Relaxed structures from a DFT study of Si on Ti's site in BaTiO3 (R3m)

They can include metastable forms and reference structures, such as a clean host or a free molecule. Learned potentials proposed many of the starting structures, and made any amorphous part.

A periodic cell (Ba12O36SiTi11, charge +1, atomic moments summing to 0.9 μB), relaxed in r2SCAN with forces of up to 0.13 eV/Å left:
60
Lattice="-5.6797 6.5584 -4.6628 2.8399 8.198 4.6628 5.6797 6.5584 -4.6628" pbc="T T T"
Ba -0.008 13.124 -9.291
O 2.848 9.789 -6.895
O -2.831 9.882 -6.898
O 1.511 12.269 -6.863
O 1.396 17.19 -6.894
O -1.099 12.488 -6.742
O 0.011 14.415 -6.731
Si 0.324 12.939 -5.829
Ba -2.77 11.535 -4.668
O 0.075 11.607 -4.706
O 1.359 13.832 -4.694
Ba -0.032 16.334 -4.664
O -2.845 6.561 -4.572
O -1.369 9.084 -4.587
O 1.39 9.054 -4.574
Ba 2.893 11.438 -4.644
O 4.203 13.954 -4.59
O 2.803 16.325 -4.579
O 2.829 6.53 -4.54
O 4.311 9.029 -4.533
O -4.28 9.057 -4.54
Ti 5.708 9.934 -3.616
Ti 2.856 14.74 -3.575
Ti 0.025 9.782 -3.549
Ba -2.82 8.208 -2.348
O 0.008 8.232 -2.291
Ba 2.895 8.176 -2.293
O -1.462 10.709 -2.262
O 1.422 10.684 -2.27
Ba -0.029 13.127 -2.334
O 2.816 13.085 -2.262
Ba 5.662 13.128 -2.322
O 1.349 15.589 -2.27
O 4.239 15.57 -2.265
Ba 2.838 18.015 -2.334
O -1.34 5.777 -2.244
O 1.44 5.779 -2.239
O 4.24 10.653 -2.237
O -2.909 13.082 -2.199
Ti 0.038 6.573 -1.265
Ti 2.796 11.455 -1.256
Ti -2.867 11.487 -1.249
Ti -0.027 16.398 -1.242
Ti 5.673 16.381 -1.236
Ba -0.02 9.861 0.004
Ba 2.812 14.755 -0.019
O 0.023 4.923 0.066
O 1.377 7.415 0.083
O 2.788 9.86 0.085
O -1.415 12.312 0.101
O 1.379 12.331 0.085
O 4.256 12.307 0.072
O 7.054 12.307 0.12
O 4.137 7.456 0.241
Ti 5.596 13.052 1.041
Ti 2.787 8.227 1.097
Ti -0.03 13.124 1.093
Ba 2.817 11.478 2.326
O 1.359 9.031 2.464
O 4.25 9.096 2.463

A periodic cell (Ba26O78SiTi25, charge +1, atomic moments summing to 0.9 μB), relaxed in r2SCAN with forces of up to 0.15 eV/Å left:
130
Lattice="-2.8399 11.4772 -4.6628 -8.5196 -1.6396 -9.3255 -5.6797 6.5584 9.3255" pbc="T T T"
Ba -11.346 9.83 -13.945
O -9.901 4.109 -11.55
O -9.85 8.984 -11.501
Si -11.035 9.66 -10.479
Ba -8.44 8.16 -9.302
O -11.277 8.316 -9.348
O -9.982 10.551 -9.34
O -8.507 3.259 -9.235
O -9.95 5.776 -9.227
O -7.136 10.663 -9.217
O -14.219 13.144 -9.235
O -12.881 10.731 -9.084
Ti -8.498 1.716 -8.27
Ti -11.328 6.509 -8.207
Ti -8.487 11.464 -8.218
Ba -8.502 4.918 -6.978
Ba -11.374 9.85 -7.002
Ba -5.662 9.829 -6.995
O -9.935 2.449 -6.889
O -7.101 2.417 -6.884
O -11.336 4.925 -6.935
O -5.686 4.862 -6.89
O -12.781 7.422 -6.925
O -9.924 7.4 -6.917
O -7.126 7.387 -6.887
O -8.532 9.807 -6.911
O -9.978 12.286 -6.921
O -12.776 12.352 -6.855
O -8.499 -0.34 -6.717
Ti -11.347 3.242 -5.889
Ti -5.677 3.264 -5.904
Ti -8.538 8.181 -5.921
Ti -11.368 13.123 -5.905
Ba -5.673 6.536 -4.659
Ba -11.357 6.56 -4.657
Ba -8.531 11.486 -4.658
Ba -8.531 1.581 -4.644
O -5.701 1.566 -4.562
O -9.91 4.115 -4.575
O -7.122 4.098 -4.563
O -4.241 4.09 -4.552
O -8.519 6.529 -4.571
O -12.745 9.031 -4.561
O -9.951 9.024 -4.568
O -7.082 9.029 -4.581
Ba -14.196 11.481 -4.648
O -11.349 11.451 -4.561
O -12.782 13.962 -4.55
O -9.892 13.957 -4.569
O -4.284 9.043 -4.53
O -5.668 11.443 -4.533
O -15.585 13.955 -4.549
Ti -8.521 4.901 -3.586
Ti -2.833 4.913 -3.574
Ti -11.348 9.832 -3.581
Ti -5.748 9.791 -3.603
Ti -14.191 14.768 -3.563
Ba -11.358 3.289 -2.312
Ba -5.679 3.271 -2.326
Ba -14.189 8.185 -2.332
Ba -8.526 8.195 -2.318
Ba -2.815 8.189 -2.327
Ba -11.329 13.111 -2.33
Ba -5.628 13.093 -2.285
O -4.252 0.807 -2.247
O -2.838 3.236 -2.21
O -8.508 3.263 -2.235
O -12.751 5.752 -2.223
O -9.958 5.751 -2.233
O -7.052 5.781 -2.236
O -4.273 5.761 -2.224
O -11.352 8.169 -2.226
O -5.646 8.227 -2.23
O -12.781 10.659 -2.23
O -9.879 10.671 -2.231
O -7.062 10.67 -2.229
O -14.16 13.075 -2.241
O -8.494 13.091 -2.234
O -12.703 15.585 -2.233
O -3.942 10.832 -2.06
Ti -14.167 11.488 -1.269
Ti -2.831 1.629 -1.228
Ti -11.348 6.552 -1.242
Ti -5.67 6.564 -1.247
Ti -8.483 11.484 -1.237
Ba -8.503 4.921 0.002
Ba -2.836 4.915 0.001
Ba -11.32 9.831 -0.001
Ba -5.622 9.889 0.013
Ba -8.511 14.76 0.01
O -4.265 2.465 0.104
O -1.375 2.461 0.137
O -11.344 4.901 0.103
O -5.653 4.909 0.095
O -12.803 7.388 0.131
O -9.889 7.393 0.098
O -7.092 7.4 0.095
O -4.199 7.444 0.091
O -8.493 9.812 0.103
O -12.737 12.294 0.103
O -9.951 12.3 0.103
O -7.11 12.321 0.103
O -11.332 14.72 0.104
Ti -5.659 3.278 1.08
Ti -8.482 8.201 1.08
Ti -11.33 13.107 1.084
Ti -5.709 13.136 1.118
Ba -11.318 6.546 2.331
Ba -5.656 6.57 2.337
Ba -8.518 11.471 2.349
O -7.084 4.115 2.43
O -4.207 4.124 2.422
O -8.493 6.531 2.433
O -9.967 9.023 2.442
O -7.064 9.03 2.432
O -9.924 13.943 2.446
O -8.521 16.375 2.439
O -5.714 11.457 2.473
O -7.145 13.968 2.463
Ti -8.48 4.914 3.403
Ti -5.673 9.842 3.419
Ti -8.525 14.766 3.433
Ba -8.505 8.192 4.671
O -7.069 5.753 4.769
O -4.274 5.768 4.752
O -5.67 8.173 4.765
O -7.124 10.656 4.78
O -8.521 13.078 4.774
Ti -5.666 6.557 5.751
O -7.127 7.388 7.111

A periodic cell (Ba12O36SiTi11), relaxed in r2SCAN with forces of up to 0.22 eV/Å left:
60
Lattice="-5.6797 6.5584 -4.6628 2.8399 8.198 4.6628 5.6797 6.5584 -4.6628" pbc="T T T"
Ba -0.044 13.128 -9.176
O 1.598 12.223 -7.039
O -2.891 9.79 -6.915
O 2.892 9.776 -6.927
Ba -0.047 9.969 -6.893
O 1.424 17.171 -6.944
O -0.013 14.416 -6.685
Ti -2.958 8.232 -5.78
Ti 2.769 8.25 -5.764
Si -0.011 13.412 -5.36
O -0.006 11.829 -4.856
O 2.783 6.563 -4.652
O 1.432 18.808 -4.663
O -2.778 6.551 -4.623
Ba -0.031 6.575 -4.626
O -4.247 8.993 -4.574
O 1.442 9.035 -4.64
O 4.306 9.005 -4.575
O -1.349 9.075 -4.58
Ba -2.791 11.507 -4.633
Ba 2.739 11.506 -4.633
O 2.855 16.357 -4.598
O -1.363 13.977 -4.529
O 1.361 13.983 -4.547
Ti -2.924 4.94 -3.492
Ti 5.619 9.966 -3.511
Ti 2.754 5.01 -3.413
Ti 2.777 14.903 -3.4
Ti -0.054 9.725 -3.323
O 4.078 5.65 -2.42
Ba -0.034 3.277 -2.317
O -1.346 5.746 -2.254
O 1.377 5.728 -2.3
Ba -2.929 8.175 -2.267
O 0.017 8.191 -2.272
Ba 2.878 8.189 -2.259
O -1.364 10.639 -2.319
O 1.425 10.648 -2.328
O 4.318 10.592 -2.317
O 2.848 13.087 -2.293
Ba 5.646 13.159 -2.268
O 1.463 15.596 -2.288
O 4.245 15.591 -2.295
O -2.839 13.057 -2.243
Ba -0.038 13.114 -2.21
O -1.403 15.58 -2.2
Ti -0.106 6.549 -1.125
Ti -2.939 11.543 -1.14
Ti 2.792 11.576 -1.136
O -1.384 7.347 0.017
O 1.466 12.253 0
O 4.204 12.251 -0.016
O 0.01 4.9 0.061
O 1.468 7.373 0.092
O 2.83 9.782 0.084
Ba -0.027 9.853 0.065
Ba 5.635 9.929 0.07
O -1.403 12.274 0.054
Ti 2.745 8.262 1.195
O 1.445 8.982 2.394

A periodic cell (Ba12O36SiTi11, charge +2), relaxed in HSE06:
60
Lattice="-5.6797 6.5584 -4.6628 2.8399 8.198 4.6628 5.6797 6.5584 -4.6628" pbc="T T T"
O -2.839 9.786 -6.874
O 1.272 12.364 -6.888
O -0.052 14.623 -6.898
O 1.493 17.221 -6.893
O 2.823 9.835 -6.841
Si -0.114 13.062 -6.309
Ti 2.679 8.332 -5.8
O -0.23 12.114 -4.772
O -0.963 13.417 -4.779
Ba 0.033 16.345 -4.667
O 2.792 6.516 -4.571
O 4.273 9.025 -4.552
O 1.401 9.116 -4.554
Ba 2.758 11.569 -4.647
O 2.92 16.455 -4.563
O -2.819 6.539 -4.531
O -1.338 9.112 -4.512
O 4.341 14.001 -4.528
O 1.632 14.073 -4.471
Ti 5.627 9.787 -3.618
Ti 2.919 14.824 -3.59
Ti -0.074 9.624 -3.3
O 4.295 5.759 -2.412
Ba -2.915 8.159 -2.298
Ba 2.807 8.171 -2.285
O -1.378 10.683 -2.258
O 1.439 10.684 -2.252
O -2.79 13.084 -2.258
Ba 0.068 13.139 -2.279
Ba 5.66 13.103 -2.309
O -1.35 15.538 -2.266
Ba 2.793 18.044 -2.341
O -1.41 5.779 -2.167
O 1.339 5.767 -2.194
O -0.008 8.199 -2.238
O 4.245 10.642 -2.227
O 2.894 13.047 -2.183
O 1.421 15.633 -2.18
O 4.307 15.654 -2.164
Ti -2.857 11.464 -1.266
Ti 2.89 11.464 -1.28
Ti 0.006 16.382 -1.289
Ti -0.039 6.417 -1.152
Ba 2.8 4.87 -0.001
O 7.054 12.298 0.042
Ba 2.827 14.713 0.019
O 1.34 2.475 0.11
O -0.04 4.891 0.093
O 1.534 7.358 0.131
O 2.929 9.679 0.107
Ba -0.002 9.883 0.054
O -1.368 12.345 0.114
O 1.383 12.31 0.142
O 4.284 12.276 0.109
Ti -0.006 13.116 1.05
Ti 5.69 13.122 1.012
Ti 2.62 8.28 1.288
Ba 2.852 11.48 2.309
O 1.421 9.029 2.392
Ba 2.848 8.184 4.598

A periodic cell (Ba12O36SiTi11, charge +1, net moment 1 μB), relaxed in HSE06 with forces of up to 0.19 eV/Å left:
60
Lattice="-5.6797 6.5584 -4.6628 2.8399 8.198 4.6628 5.6797 6.5584 -4.6628" pbc="T T T"
Ba -0.049 9.878 -6.98
O -1.403 12.29 -7.039
O -2.831 9.767 -6.865
O 2.843 9.84 -6.866
O 1.256 12.381 -6.886
O -0.039 14.589 -6.887
O 1.479 17.211 -6.891
Si -0.158 13.02 -6.125
Ti 2.683 8.345 -5.794
O -0.07 11.802 -4.822
O -1.132 13.679 -4.825
Ba 5.675 6.566 -4.66
Ba 2.73 11.557 -4.667
Ba -0.004 16.335 -4.674
O 1.447 18.83 -4.652
Ba -0.035 6.539 -4.644
O 2.818 6.511 -4.564
O 4.289 9.037 -4.562
O 1.442 9.07 -4.603
Ba -2.832 11.463 -4.639
O 2.927 16.416 -4.562
O -2.827 6.537 -4.536
O -1.345 9.05 -4.536
O 1.637 14.054 -4.47
Ti 5.645 9.804 -3.607
Ti 2.88 14.844 -3.557
Ti 2.757 5.004 -3.538
Ti -0.13 9.672 -3.324
Ba 0.023 13.114 -2.377
O 1.406 5.738 -2.25
Ba -2.952 8.159 -2.289
Ba 2.835 8.188 -2.276
O -1.328 10.642 -2.303
O -2.794 13.067 -2.259
Ba 5.653 13.124 -2.288
O -1.342 15.54 -2.257
O -1.38 5.788 -2.172
O 0.018 8.196 -2.25
O 1.477 10.693 -2.246
O 4.254 10.662 -2.228
O 2.9 13.064 -2.187
O 1.438 15.613 -2.209
O 4.334 15.631 -2.187
Ti 2.872 11.473 -1.279
Ti 0.005 16.377 -1.284
Ti -2.972 11.534 -1.177
Ti -0.08 6.478 -1.126
Ba -0.007 9.882 0.043
O 1.354 2.478 0.109
O -0.013 4.89 0.09
O -1.317 7.407 0.097
O 1.517 7.366 0.112
O 2.907 9.725 0.106
O -1.369 12.334 0.097
O 1.379 12.322 0.137
O 4.31 12.298 0.128
Ti -0.029 13.118 1.038
Ti 2.659 8.268 1.246
Ba 2.844 11.481 2.32
O 1.467 9.003 2.374

A periodic cell (Ba12O36SiTi11), relaxed in HSE06 with forces of up to 0.13 eV/Å left:
60
Lattice="-5.6797 6.5584 -4.6628 2.8399 8.198 4.6628 5.6797 6.5584 -4.6628" pbc="T T T"
Ba -0.032 13.159 -9.16
O 1.63 12.138 -7.056
O -2.776 9.829 -6.913
Ba -0.022 9.94 -6.908
O -1.092 12.491 -6.668
Ti -2.979 8.273 -5.814
Ti 2.852 8.368 -5.719
Si -0.294 12.958 -5.312
O 1.077 13.765 -4.88
O -4.205 9.035 -4.669
O 1.489 8.997 -4.674
O 4.247 9.075 -4.661
O 4.233 13.907 -4.664
O -2.798 6.526 -4.618
Ba -0.036 6.605 -4.595
O -1.37 9.02 -4.562
Ba 2.72 11.541 -4.64
Ba -0.024 16.342 -4.614
O 2.812 16.289 -4.577
O 1.485 18.837 -4.564
O 2.909 6.493 -4.541
O -0.075 11.495 -4.515
O -1.454 13.845 -4.496
Ti -0.203 9.771 -3.354
Ti 5.566 9.9 -3.368
Ti 2.892 14.927 -3.325
O 5.647 8.444 -2.438
Ba -0.032 3.294 -2.304
O 1.524 5.715 -2.307
O -1.318 5.76 -2.294
O 0.036 8.237 -2.298
Ba 2.835 8.164 -2.253
O -1.423 10.593 -2.27
O 4.261 10.73 -2.324
O 7.106 10.741 -2.253
O 2.817 13.086 -2.3
Ba 5.653 13.16 -2.279
O 1.473 15.524 -2.317
O 4.248 15.542 -2.299
O 5.737 17.927 -2.286
Ba -3.014 8.152 -2.24
O 1.462 10.67 -2.245
O -2.832 13.072 -2.181
Ba -0.048 13.163 -2.21
O -1.355 15.617 -2.225
Ti 2.705 11.535 -1.231
Ti -0.163 6.519 -1.086
Ti -2.953 11.589 -1.129
O 0.003 5.014 -0.017
Ba -0.04 9.85 0.039
O -1.361 12.247 0.034
O 1.523 12.248 0.011
Ba 2.722 4.904 0.062
O 1.436 7.415 0.113
O 2.881 9.767 0.091
O 4.32 12.313 0.07
Ti 5.516 13.117 1.126
Ti -0.074 13.16 1.116
Ti 2.691 8.27 1.176
O 1.48 8.975 2.388

A periodic cell (Ba12O36SiTi11, charge +1, net moment 1 μB), relaxed in HSE06:
60
Lattice="-5.6797 6.5584 -4.6628 2.8399 8.198 4.6628 5.6797 6.5584 -4.6628" pbc="T T T"
O 1.628 12.158 -7.042
O -2.8 9.838 -6.878
Ba 0 9.938 -6.909
O -1.142 12.495 -6.688
O -0.11 14.394 -6.708
Ti -2.994 8.289 -5.81
Ti 2.858 8.357 -5.729
Si -0.186 13.2 -5.408
O 1.492 9.006 -4.676
O 1.222 13.827 -4.659
O -2.79 6.53 -4.605
O 2.879 6.478 -4.553
Ba -0.037 6.63 -4.641
Ba 5.656 6.588 -4.56
O -4.242 8.995 -4.589
O 4.278 8.986 -4.612
O -1.348 9.074 -4.567
O -0.043 11.59 -4.606
Ba 2.748 11.56 -4.648
O 2.811 16.302 -4.6
O 1.461 18.817 -4.572
O -1.417 13.888 -4.465
Ti -2.887 5.007 -3.518
Ti 5.624 10.057 -3.492
Ti -0.173 9.911 -3.446
Ti 2.802 14.92 -3.369
Ba -0.047 3.299 -2.316
O -1.317 5.742 -2.305
O 1.5 5.711 -2.299
Ba -2.978 8.182 -2.253
O 0.016 8.192 -2.282
Ba 2.819 8.209 -2.289
O -1.389 10.617 -2.316
O 4.295 10.602 -2.323
O 7.035 10.593 -2.276
O 1.452 10.665 -2.274
O 2.847 13.057 -2.281
Ba 5.635 13.187 -2.29
O 4.21 15.532 -2.331
O 1.456 15.562 -2.306
O 5.747 17.928 -2.265
O -2.881 13.016 -2.19
Ba -0.058 13.17 -2.234
O -1.37 15.634 -2.197
Ti -0.143 6.672 -1.206
Ti 2.69 11.541 -1.226
Ti -2.924 11.603 -1.061
O -1.393 7.332 -0.04
Ba -0.056 9.865 0.048
O -1.414 12.245 0.029
O 1.494 12.24 -0.008
O -0.006 4.899 0.074
Ba 2.774 4.962 0.062
O 1.444 7.393 0.083
O 2.854 9.772 0.088
Ba 5.635 9.843 0.056
O 4.295 12.3 0.073
Ti 2.693 8.273 1.137
Ti 5.481 13.136 1.119
O 1.468 8.958 2.372

A periodic cell (Ba12O36SiTi11, charge +2, net moment 2 μB), relaxed in HSE06:
60
Lattice="-5.6797 6.5584 -4.6628 2.8399 8.198 4.6628 5.6797 6.5584 -4.6628" pbc="T T T"
Ba 0.003 13.114 -9.313
O 2.836 9.847 -6.88
O -2.835 9.854 -6.892
O 1.418 17.22 -6.896
O 0.003 14.288 -6.762
O -1.258 12.449 -6.686
O 1.269 12.443 -6.683
Si 0.005 13.06 -5.523
Ba -2.837 11.481 -4.653
Ba 2.842 11.477 -4.668
Ba 0.01 16.384 -4.677
O 2.84 6.527 -4.554
O -1.371 9.091 -4.553
O 1.363 9.086 -4.565
O -0.001 11.593 -4.589
O 4.179 13.968 -4.578
O 2.794 16.321 -4.556
O -2.84 6.515 -4.521
O 4.313 9.055 -4.548
O -1.327 13.901 -4.536
O 1.324 13.898 -4.539
Ti 5.679 9.959 -3.686
Ti 0.003 9.781 -3.577
Ti 2.82 14.748 -3.628
Ba -2.853 8.201 -2.354
Ba 2.856 8.189 -2.363
Ba 5.692 13.156 -2.366
O 1.385 5.778 -2.257
O 0 8.211 -2.28
O 4.265 10.639 -2.258
Ba -0.008 13.117 -2.267
Ba 2.837 18.047 -2.348
O -1.377 5.772 -2.246
O -1.469 10.695 -2.212
O 1.467 10.676 -2.239
O -2.85 13.075 -2.223
O 2.853 13.058 -2.244
O -1.379 15.614 -2.215
O 1.374 15.613 -2.211
O 4.293 15.611 -2.247
Ti 0.004 6.552 -1.341
Ti -2.857 11.484 -1.295
Ti 2.857 11.457 -1.334
Ti -0.009 16.408 -1.291
Ti 5.69 16.394 -1.307
Ba 2.841 14.773 -0.059
O 0.003 4.938 0.043
Ba -0.006 9.822 -0.025
O 1.377 2.506 0.127
O 1.506 7.404 0.088
O 2.889 9.76 0.091
O -1.38 12.319 0.142
O 1.407 12.296 0.084
O 4.283 12.303 0.063
O 7.057 12.332 0.124
Ti 2.868 8.187 1.029
Ti 0.069 13.067 1.016
Ti 5.612 13.073 0.991
Ba 2.845 11.446 2.296
O 1.386 9.059 2.413

A periodic cell (Ba12O36SiTi11, charge +2), relaxed in DD-RSH-CAM with forces of up to 0.14 eV/Å left:
60
Lattice="-5.6797 6.5584 -4.6628 2.8399 8.198 4.6628 5.6797 6.5584 -4.6628" pbc="T T T"
O -2.837 9.779 -6.869
O 1.259 12.37 -6.902
O -0.058 14.61 -6.913
O 1.506 17.227 -6.889
O 2.812 9.832 -6.836
Si -0.125 13.056 -6.331
Ti 2.681 8.334 -5.8
O -0.225 12.124 -4.801
O -0.949 13.415 -4.81
Ba 2.747 11.578 -4.652
Ba 0.037 16.338 -4.672
O 2.789 6.505 -4.57
O 4.266 9.032 -4.558
O 2.928 16.459 -4.564
O -2.821 6.533 -4.533
O -1.329 9.111 -4.495
O 1.399 9.105 -4.541
O 4.343 14.004 -4.523
O 1.651 14.087 -4.448
Ti 5.616 9.793 -3.629
Ti 2.937 14.838 -3.589
Ti -0.07 9.609 -3.289
O 4.29 5.754 -2.424
Ba -2.927 8.159 -2.302
Ba 2.809 8.166 -2.283
O -1.373 10.683 -2.255
O -2.788 13.085 -2.257
Ba 0.074 13.139 -2.299
Ba 5.661 13.1 -2.309
O -1.35 15.541 -2.26
Ba 2.794 18.043 -2.34
O -1.413 5.782 -2.161
O 1.327 5.77 -2.18
O -0.008 8.191 -2.227
O 4.245 10.637 -2.225
O 1.446 10.677 -2.243
O 2.899 13.033 -2.176
O 1.415 15.639 -2.173
O 4.306 15.659 -2.159
Ti -2.848 11.465 -1.268
Ti 2.896 11.461 -1.281
Ti 0.002 16.379 -1.292
Ti -0.048 6.421 -1.151
Ba 2.805 4.872 -0.002
O 7.051 12.299 0.043
Ba 2.829 14.708 0.016
O 1.328 2.484 0.111
O -0.046 4.89 0.095
O 1.537 7.363 0.148
O 2.926 9.672 0.122
Ba 0.003 9.889 0.055
O -1.361 12.347 0.11
O 1.377 12.315 0.144
O 4.29 12.272 0.109
Ti -0.006 13.117 1.042
Ti 5.696 13.118 1.004
Ti 2.609 8.286 1.3
Ba 2.853 11.486 2.304
O 1.413 9.035 2.4
Ba 2.849 8.185 4.593

A periodic cell (Ba12O36SiTi11, charge +1, net moment 1 μB), relaxed in DD-RSH-CAM with forces of up to 0.15 eV/Å left:
60
Lattice="-5.6797 6.5584 -4.6628 2.8399 8.198 4.6628 5.6797 6.5584 -4.6628" pbc="T T T"
Ba -0.054 9.879 -6.975
O -2.831 9.755 -6.857
O 2.828 9.837 -6.861
O 1.243 12.397 -6.902
O -0.049 14.59 -6.91
O 1.488 17.219 -6.882
Si -0.169 13.023 -6.155
Ti 2.68 8.35 -5.792
O -0.072 11.818 -4.855
O -1.116 13.674 -4.856
Ba 2.721 11.573 -4.668
Ba -0.001 16.32 -4.676
O 1.447 18.826 -4.651
Ba -0.031 6.53 -4.642
O 2.811 6.503 -4.56
O 4.279 9.046 -4.565
O 1.442 9.067 -4.594
Ba -2.833 11.461 -4.641
O 2.931 16.426 -4.557
O -2.823 6.531 -4.537
O -1.343 9.043 -4.522
O 1.656 14.067 -4.451
Ti 5.634 9.806 -3.616
Ti 2.903 14.851 -3.561
Ti 2.763 5.002 -3.544
Ti -0.129 9.655 -3.317
O 4.273 5.734 -2.391
Ba 0.03 13.111 -2.394
Ba -2.965 8.158 -2.288
Ba 2.832 8.186 -2.266
O -1.322 10.637 -2.311
O -2.792 13.067 -2.256
Ba 5.65 13.119 -2.29
O -1.34 15.54 -2.253
O 1.407 5.736 -2.245
O -1.378 5.795 -2.163
O 0.017 8.195 -2.249
O 1.481 10.687 -2.241
O 4.255 10.654 -2.222
O 2.901 13.05 -2.174
O 1.438 15.616 -2.201
O 4.331 15.638 -2.183
Ti 2.877 11.468 -1.283
Ti 0.013 16.368 -1.288
Ti -2.967 11.533 -1.175
Ti -0.073 6.471 -1.127
Ba -0.002 0.007 -0.002
Ba -0.004 9.884 0.04
O 1.338 2.487 0.114
O -0.02 4.899 0.086
O -1.312 7.413 0.101
O 1.523 7.371 0.126
O 2.905 9.719 0.121
O -1.364 12.336 0.099
O 1.375 12.323 0.141
O 4.316 12.292 0.132
Ti -0.026 13.117 1.029
Ti 2.648 8.274 1.259
Ba 2.845 11.487 2.321
O 1.462 9.007 2.38

A periodic cell (Ba12O36SiTi11), relaxed in DD-RSH-CAM with forces of up to 0.17 eV/Å left:
60
Lattice="-5.6797 6.5584 -4.6628 2.8399 8.198 4.6628 5.6797 6.5584 -4.6628" pbc="T T T"
Ba -0.033 13.161 -9.149
O 1.653 12.125 -7.076
O -2.777 9.823 -6.917
Ba -0.02 9.949 -6.907
O -1.08 12.496 -6.644
Ti -2.979 8.272 -5.816
Ti 2.859 8.375 -5.727
Si -0.321 12.943 -5.279
O 1.043 13.746 -4.896
O -4.2 9.033 -4.681
O 1.502 8.992 -4.684
O 4.248 9.085 -4.665
Ba 2.707 11.548 -4.652
O 4.235 13.908 -4.664
O -2.793 6.525 -4.623
Ba -0.029 6.613 -4.589
Ba -0.021 16.333 -4.621
O 2.815 16.279 -4.566
O 1.481 18.833 -4.561
O 2.914 6.476 -4.53
O -1.365 9.026 -4.55
O -0.093 11.489 -4.493
O -1.47 13.83 -4.471
Ti 5.548 9.917 -3.383
Ti -0.215 9.776 -3.344
Ti 2.91 14.933 -3.312
O 5.645 8.473 -2.459
Ba -0.029 3.293 -2.311
O 1.525 5.704 -2.316
O -1.308 5.769 -2.291
O 0.037 8.243 -2.294
Ba 2.834 8.158 -2.257
O -1.429 10.589 -2.262
O 4.25 10.741 -2.333
O 2.819 13.091 -2.3
Ba 5.66 13.163 -2.282
O 1.49 15.526 -2.312
O 4.26 15.546 -2.294
Ba -3.034 8.147 -2.238
O 1.464 10.679 -2.24
O 7.108 10.751 -2.247
O -2.838 13.066 -2.169
Ba -0.045 13.171 -2.205
O -1.344 15.618 -2.224
Ti 2.713 11.545 -1.243
Ti -0.168 6.526 -1.089
Ti -2.953 11.589 -1.132
O -0.002 5.024 -0.02
Ba -0.033 9.852 0.038
O -1.357 12.249 0.028
O 1.529 12.25 0.003
Ba 2.706 4.897 0.056
O 1.439 7.416 0.12
O 2.879 9.751 0.098
O 4.317 12.307 0.061
Ti 5.508 13.102 1.113
Ti -0.065 13.156 1.096
Ti 2.69 8.267 1.177
O 1.486 8.975 2.391
O 0.065 11.362 2.376

A periodic cell (Ba12O36SiTi11, charge +1, net moment 1 μB), relaxed in DD-RSH-CAM with forces of up to 0.12 eV/Å left:
60
Lattice="-5.6797 6.5584 -4.6628 2.8399 8.198 4.6628 5.6797 6.5584 -4.6628" pbc="T T T"
O 1.648 12.15 -7.057
O -2.805 9.833 -6.886
Ba 0 9.95 -6.898
O -1.126 12.5 -6.651
O -0.119 14.384 -6.677
Ti -2.996 8.291 -5.814
Ti 2.87 8.359 -5.734
Si -0.196 13.203 -5.379
O 1.508 9.001 -4.686
Ba 2.737 11.563 -4.654
O -2.793 6.533 -4.606
O 2.883 6.463 -4.552
Ba -0.03 6.642 -4.641
O -4.241 9.001 -4.593
O 4.283 8.99 -4.616
O -1.344 9.08 -4.56
O -0.049 11.593 -4.576
O 1.209 13.819 -4.644
O 2.805 16.297 -4.596
O 1.46 18.81 -4.569
Ba 5.647 6.59 -4.55
O -1.422 13.887 -4.447
Ti -2.876 5.006 -3.531
Ti 5.619 10.073 -3.509
Ti -0.181 9.912 -3.431
Ti 2.804 14.93 -3.359
Ba -0.042 3.29 -2.327
O -1.31 5.748 -2.314
O 1.504 5.701 -2.313
O 0.014 8.193 -2.282
Ba 2.818 8.204 -2.298
O -1.391 10.615 -2.305
O 4.292 10.611 -2.338
O 7.022 10.592 -2.292
O 1.452 10.672 -2.273
O 2.843 13.057 -2.284
Ba 5.643 13.195 -2.296
O 4.206 15.53 -2.335
O 1.46 15.565 -2.303
O 5.754 17.92 -2.266
Ba -2.992 8.185 -2.247
O -2.884 13.007 -2.183
Ba -0.06 13.177 -2.228
O -1.363 15.639 -2.192
Ti -0.145 6.67 -1.212
Ti 2.689 11.548 -1.23
Ti -2.927 11.604 -1.061
O -1.39 7.329 -0.054
Ba -0.055 9.859 0.048
O -1.421 12.246 0.025
O 1.492 12.242 -0.014
O -0.008 4.906 0.061
Ba 2.78 4.958 0.057
O 1.452 7.393 0.081
O 2.857 9.762 0.086
Ba 5.64 9.842 0.052
O 4.294 12.296 0.061
Ti 2.692 8.273 1.133
Ti 5.473 13.125 1.109
O 1.472 8.956 2.367

A periodic cell (Ba12O36SiTi11, charge +2, net moment 2 μB), relaxed in DD-RSH-CAM with forces of up to 0.14 eV/Å left:
60
Lattice="-5.6797 6.5584 -4.6628 2.8399 8.198 4.6628 5.6797 6.5584 -4.6628" pbc="T T T"
Ba 0.004 13.129 -9.316
O -2.841 9.849 -6.903
O 2.843 9.842 -6.888
O 1.421 17.234 -6.904
O -1.249 12.436 -6.663
O 1.265 12.424 -6.659
O 0.003 14.276 -6.731
Si 0.005 13.075 -5.5
Ba -2.836 11.477 -4.656
Ba 2.842 11.479 -4.664
Ba 0.01 16.371 -4.698
O 2.842 6.514 -4.552
O -1.365 9.103 -4.551
O 1.358 9.095 -4.566
O 0.001 11.605 -4.575
O 4.166 13.97 -4.58
O 2.783 16.314 -4.554
O -2.843 6.502 -4.512
O 4.321 9.067 -4.547
O -1.327 13.894 -4.519
O 1.324 13.896 -4.525
Ti 5.679 9.975 -3.691
Ti 0.006 9.786 -3.575
Ti 2.815 14.746 -3.631
Ba -2.859 8.202 -2.357
Ba 2.867 8.189 -2.364
Ba 5.69 13.161 -2.375
Ba 2.836 18.036 -2.353
O -1.373 5.767 -2.252
O 1.38 5.777 -2.267
O 0.002 8.201 -2.281
O 4.262 10.65 -2.272
Ba -0.009 13.117 -2.264
O -1.481 10.698 -2.207
O 1.474 10.675 -2.238
O -2.853 13.071 -2.213
O 2.852 13.057 -2.245
O -1.375 15.621 -2.21
O 1.365 15.624 -2.207
O 4.303 15.618 -2.244
Ti 0.005 6.542 -1.354
Ti -2.862 11.485 -1.295
Ti 2.86 11.464 -1.339
Ti -0.012 16.418 -1.298
Ti 5.694 16.403 -1.312
Ba 2.837 14.782 -0.066
O 0.002 4.943 0.038
Ba -0.011 9.815 -0.039
O 1.372 2.516 0.131
O 1.517 7.402 0.088
O 2.897 9.748 0.092
O 1.411 12.29 0.075
O 4.28 12.296 0.051
O 7.047 12.335 0.128
O -1.371 12.325 0.151
Ti 2.872 8.184 1.03
Ti 0.088 13.058 1.008
Ti 5.593 13.065 0.978
Ba 2.849 11.441 2.294
O 1.38 9.062 2.415
